- GeCrTe3, sheet: r²SCAN electron affinity 4.53 eV
- ferroelectric LiO3Ta in R3c: HSE06 calculated band gap 5.18 eV; vs experiment: band gap 4.53 eV (powder, diffuse reflectance)
- rhombohedral CsGeCl3 in R3m: LDA hole mass (harmonic mean over directions) 0.067 m_e
- HfO4Ti in I41md: SevenNet-l3i5 (machine-learned potential) volume 11.7 Å³/atom
- alpha-HNaO in Cmcm, -1.5% strain along [100], no Poisson relaxation: PET-OMAD-S (machine-learned potential) (remark: doubtful: it relaxed to a cell whose proportions differ from the given one's by over 8%) energy relative to the unstrained cell 0.527 meV/atom, uniaxial stress, positive in tension -1.271 GPa
- AsBiNi2O6 in Cmcm: PBE+U largest spin moment on one atom 1.790 μB
- GeSi4Sn3 in Cm: PBE (remark: doubtful: it includes the strain energy of another functional's geometry) energy of formation 0.13 eV/atom
- Hf2NbO8Zr in P-4m2, uniaxial strain ε = +1.5% along [110]: r²SCAN energy relative to the unstrained cell 3.098 meV/atom, uniaxial stress, positive in tension 6.266 GPa
- Ge5Ni3Sc2 in Ibam: PBE largest spin moment on one atom 0.000 μB
- C2MoTa in P4/mmm: PBE lattice constant a 3.128 Å, lattice constant c 4.425 Å, density 11.54 g/cm³, mean distance to the nearest neighbour 2.212 Å, shortest distance from Ta to its first shell of neighbours 2.212 Å, longest distance from Ta to its first shell of neighbours 2.212 Å
- PbSnO2Se in I4mm, at 3 GPa: PBEsol change in volume -4.423 %
- SSb2Te2 in R3m, +1% biaxial strain parallel to (0001), zero out-of-plane strain: LDA (remark: without LO-TO splitting) top optical phonon 203 cm-1
- CsCl-type MgY, starting from the CsCl-type structure: PBEsol volume 26.5 Å³/atom; vs experiment: volume 27.65 Å³/atom (diffraction)
- NiSbS4 in P2/m: PET-OMat-S (machine-learned potential) (remark: doubtful: it relaxed to a cell whose proportions differ from the given one's by over 8%; without LO-TO splitting) top optical phonon 322 cm-1
- CuInCl4 in P2/m, at 4 GPa: B3LYP calculated band gap 2.52 eV
- Au3Al in Pm-3m: EAM (force field) bulk modulus 135 GPa
- MoO9SeTe in Amm2: PBE density 4.613 g/cm³, mean distance to the nearest neighbour 1.860 Å, lattice constant a 3.794 Å, lattice constant b 5.322 Å, lattice constant c 15.92 Å, mean distance from the Se site to its 6 nearest neighbours 1.851 Å
- F6MnW in R-3, -0.8% isotropic strain within the (0001) plane: PET-OMat-S (machine-learned potential) volume 16.5 Å³/atom
- Ge3Hf3N16Si6 in P1: SCAN mean electron mass 0.48 m_e
- Ag2HfS6W in R3: HSE06@PBE calculated band gap 1.05 eV
- Sb2Se2Te in R3m, -1% isotropic strain within the (0001) plane: PET-OMat-S+D3(BJ) (machine-learned potential) (remark: without LO-TO splitting) top optical phonon 196 cm-1
- Ba2O6TaZr in P4/mmm: r²SCAN volume 14.3 Å³/atom
- HfSnSe4, sheet, -1% biaxial strain in its plane: PBEsol work function 5.68 eV
- B1 SbY: revPBE calculated band gap 0.00 eV